DFT results

| Crystal | Space group | Theory | Cell volume per atom [Å³ per atom] | experiment |
|---|---|---|---|---|
| NaNbO3 | Amm2 | MACE-MPA-0 (machine-learned potential) | 13 | NaNbO3 (Pbcm): volume 11.88 Å³/atom (diffraction) |